Simulation summary

| compound | space group | case | observed | method | result |
|---|---|---|---|---|---|
| CdZr2Au3 | P4/mmm | - | - | DFT (r2SCAN) | volume per atom 19.4 Å³ per atom |
| YTaO4 | Cmc2_1 | fixed LaTaO4 cell | unstrained YTaO4 (C2/c): band gap = 5.0 eV (transmittance) | HSEsol | calculated direct gap Eg,dir 5.306 eV |